Computed values

Formula & Space group & Functional & Result & lab value \\
\hline
In$_2$FeO$_4$ & I4$_1$/amd & r2SCAN+U & shear modulus G 54.2 GPa; Young modulus 145 GPa; Poisson's ratio 0.34; D$_{calc}$ 6.38 g/cm^3; bulk modulus B 153 GPa; A$_U$ 0.70 & - \\
Cu$_6$BaP$_4$ & I4/mmm & r2SCAN & mean Bader charge on barium atoms 1.35 e; mean Bader charge on copper atoms 0.31 e; mean Bader charge on phosphorus atoms -0.81 e & - \\
Au2TbSi2 & I4/mmm & r2SCAN & σ$_{abs}$/V for a small spherical nanoparticle in water at λ = 400–700 nm 13 μm²/μm³; σ$_{abs}$/V for a small spherical nanoparticle in water at λ = 700–1350 nm 6.1 μm²/μm³ & - \\
V$_3$Br$_7$Cl & P3m1 & HSE06 & calculated E$_g$^dir 0.89 eV & - \\
SrBaAsH & P6$_3$mc & r2SCAN+rVV10 & energy above the convex hull 74 meV per atom; E$_{coh}$ per atom 3.45 eV per atom; D$_{calc}$ 4.18 g/cm^3 & - \\
CeP & Fm-3m & r2SCAN+rVV10 & mean Bader charge on cerium atoms 1.67 e; mean Bader charge on phosphorus atoms -1.67 e & - \\
Sr2ZnBi2 & Pbcm & r2SCAN+rVV10 & nearest-neighbour bond length d(Zn–Bi) 2.68 Å; nearest-neighbour bond length d(Sr–Bi) 3.41 Å & - \\
CaLiRb$_2$Cl$_5$ & Cmc2$_1$ & r2SCAN+rVV10 shifted to the HSE06 gap & refractive index n along [100] at λ = 589 nm 1.63; refractive index n$_b$ at 589 nm 1.63; refractive index n in the crystallographic c direction at λ = 589 nm 1.62 & - \\
Fe$_8$TaTi$_3$ & R3m & r2SCAN with spin–orbit coupling & magnetocrystalline anisotropy constant 1.64 MJ/m³; E$_{MAE}$ 0.20 meV per magnetic atom; anisotropy field 4.0 T; magnetic hardness parameter 1.39; theoretical (BH)_max 211 kJ/m³; spin magnetisation 1.03 T & - \\
Zn$_3$LaAs$_3$ & R$\bar{3}$ & r2SCAN & La 5d PDOS per atom integrated over occupied states 2.0; La 4f PDOS per atom integrated over occupied states 0.2; La 4f-band center vs. VBM (occupied states) -1.51 eV; Zn 3d PDOS per atom integrated over occupied states 10; Zn 3d-band center vs. VBM (occupied states) -7.27 eV; As 4s PDOS per atom integrated over occupied states 1.7 & - \\
Y3Se4 & C2/m & r2SCAN+rVV10 & density of states at the Fermi level 0.27 per eV per atom & - \\
NpCuO$_4$ & P2$_1$/c & r2SCAN+U & V/N 12.9 Å3/atom & - \\
AlPdIrTi & I$\bar{4}$m2 & r2SCAN & ΔE$_f$ -0.92 eV per atom & - \\
NaGdP4O12 & P21/c & r2SCAN shifted to the HSE06 gap & photon energy hν at the 1 per micron onset of direct absorption 7.72 eV; calculated excess of the optical onset over the energy gap 0.05 eV; photon energy hν at the 10 per micron onset of direct absorption 9.58 eV; direct absorption coefficient at 589 nm 0.00 per μm; η$_{max}$ of an ideal 0.5 μm thick solar cell (direct transitions only) 0.0 % & - \\
NaAl(CO$_3$)(OH)$_2$ & Imma & r2SCAN & hole effective mass along the c axis 4.9 m0; hole effective mass along the a axis 7.2 m0; b-axis hole effective mass 21 m0 & - \\
BaBi2B4O10 & P21/c & r2SCAN & shear modulus G 47.9 GPa; Young modulus 121 GPa; Poisson's ratio 0.26; D$_{calc}$ 6.37 g/cm^3; bulk modulus B 75.9 GPa; A$_U$ 1.1 & - \\
NiVP & P$\bar{6}$2m & r2SCAN & Drude plasma energy ħΩ_p 1.93 eV; rms electron group velocity at E$_F$ 1.51 ×10⁵ m/s; ρ$_{0λ}$ product 21.2 ×10⁻¹⁶ Ω m²; min. plasma freq. 1.42 eV; Drude plasma energy (maximum over directions) 2.67 eV; ρλ product along the best axis 11.5 ×10⁻¹⁶ Ω m² & - \\
Au$_8$Cu$_2$Ge & Immm & r2SCAN & density of states at the Fermi level with spin-orbit coupling 0.33 per eV per atom & - \\
ScCoIr2B & P4/mmm & r2SCAN & color coordinate L* 76; CIELAB red-green coordinate a* -4; b* (CIELAB color) -4; C*$_{ab}$ 6 & - \\
ZnCaCs$_2$F$_6$ & P$\bar{3}$m1 & r2SCAN with spin–orbit coupling & spin-orbit-induced spin splitting in the valence band 0.00 meV; VB spin-splitting coefficient α 0.00 eV Å; CB spin splitting 0.00 meV; conduction-band spin-splitting coefficient α 0.00 eV Å & - \\
Fe$_2$KCsCl$_8$ & C2/m & HSE06 & maximum absolute local magnetic moment on Fe (atomic-sphere integration) 3.94 Bohr magnetons; maximum absolute local magnetic moment on Cl (atomic-sphere integration) 0.14 Bohr magnetons & - \\
Al$_4$Rh$_5$Co & P4/mmm & r2SCAN & ΔE$_f$ -0.92 eV per atom & - \\
MnSe & P63mc & GW (G0W0@r2SCAN) & calculated energy band gap 3.40 eV & MnSe (P63mc): band gap 3.5 eV (nanostructure, optical gap) \\
EuCsPSe$_4$ & P2$_1$/m & r2SCAN+rVV10 & rate of change of the band gap with pressure -60.7 meV/GPa; calculated hydrostatic deformation potential of the gap (dE_g/dlnV) 1.00 eV; calculated direct band gap deformation potential ∂E$_g$,dir/∂ln V 1.00 eV; logarithmic volume derivative of the magnetic moment 0.00; bulk modulus B 16.5 GPa & - \\